Calculated properties

- NaLiSn2I6 [R3, #146]: HSE06 hybrid DFT calculated band gap 2.47 eV
- Mg3ZnO4 [Pmmm]: DFT (PBEsol) calculated band gap 2.94 eV
- Al5C3N [P63mc, #186], (10-10)-plane biaxial strain: +1.5%: GW (G₀W₀@PBEsol) calculated band gap 1.47 eV [measured: unstrained Al5C3N (alloy, P63/mmc): band gap 2.2 eV]
- Sr4SbTe2Cl [I4/mmm, #139], (100)-plane biaxial strain: +1.2%: GLLB-SC calculated band gap 2.80 eV